Simulation summary

## K2SnAs2 (Ibam)
HSE06@PBE results
calculated E_g: 1.54 eV

## CdZnTe2 (P3m1), -1% biaxial strain in the (0001) plane
r²SCAN0 results
calculated E_g: 2.50 eV

## SiGe (Imm2)
HSE results
calculated E_g: 1.13 eV
measured: Si0.5Ge0.5 (alloy, amorphous): optical gap 1.45 eV (film, hydrogenated a-Si,Ge:H, about 50 at.% Ge, glow discharge, Tauc plot)

## Mg4ZrN4 (P-43m)
GW (G0W0@PBE) results
calculated E_g: 3.30 eV

## Lu4InNbO10 (Cc)
HSE results
calculated E_g: 4.49 eV

## carborundum (SiC) (P3m1)
r²SCAN results
calculated E_g: 0.00 eV
measured: SiC (4H, P63mc): band gap 3.2 eV (300 K)

## HfGeSi2O8 (I-4m2), -3% biaxial strain in the (001) plane, other dimensions held
PBE0 results
calculated E_g: 4.79 eV

## Ga6Al2TeSe7 (P3m1)
r²SCAN+D3(BJ) results
calculated E_g: 0.84 eV

## magnesium silicon diphosphide (MgSiP2) (Pna2_1)
HSE06@PBE results
calculated E_g: 2.55 eV
measured: MgSiP2 (chalcopyrite, I-42d): band gap 2.34 eV (UV-vis-NIR transmittance)

## Pb2TiSnO6 (P4/mmm)
GGA-PBEsol results
calculated E_g: 1.80 eV

## alpha-ditantalum carbide, -0.5% biaxial strain in the (0001) plane
LDA results
calculated E_g: 0.00 eV
measured: unstrained Ta2C (P-3m1): band gap 0 eV (a metal, no gap)

## TaWS3Se (P3m1)
SCAN results
calculated E_g: 0.00 eV